PbMn$_2$SeTe$_2$ (space group Imm2, #44) | DFT-PBEsol | net magnetization 1.66 μB per atom
Sr3Ni2O5 (space group Immm), -2.4% biaxial strain in the (100) plane | PBE+U | net magnetization 0.23 μB per atom
MnFePtCo$_9$ (space group P3m1, #156), under biaxial strain of +1% in the (0001) plane | DFT-PBE | net magnetization 1.75 μB per atom
FeNiSbBr (space group P3m1, #156) | DFT-PBEsol | net magnetization 0.49 μB per atom
La$_2$FeAlO$_6$ (space group I4/m, #87) | MS2 | net magnetization 0.10 μB per atom
MnP$_3$O$_9$ (manganese tris(metaphosphate)) (space group Cc, #9) | PBE+U | net magnetization 0.31 μB per atom
Y2Mn2O7 (space group Fd-3m), -2.25% uniaxial strain along [001] | DFT-PBEsol | net magnetization 0.55 μB per atom [experimental value: unstrained Y2Mn2O7 (Fd-3m): saturation moment per atom = 0.4818 μB (powder, 5 K, magnetization versus field)]
InCrCN (space group P4/mmm, #123) | PW91 | net magnetization 0.62 μB per atom
CaNi$_2$Se$_4$ (space group Fd-3m, #227), same cell size and shape as CaMn$_2$Se$_4$ | DFT-PBE | net magnetization 0.27 μB per atom
CuSn3O4 (space group Fmm2) | rev-vdW-DF2 | net magnetization 0.00 μB per atom
RuCo4Ni2 (space group Cm), +1.6% biaxial strain in the (010) plane, other dimensions held | DFT-PBEsol | net magnetization 1.10 μB per atom
NiPSe$_3$ (nickel phosphorus triselenide) (space group R3, #146) | DFT-HSE06 | net magnetization 0.00 μB per atom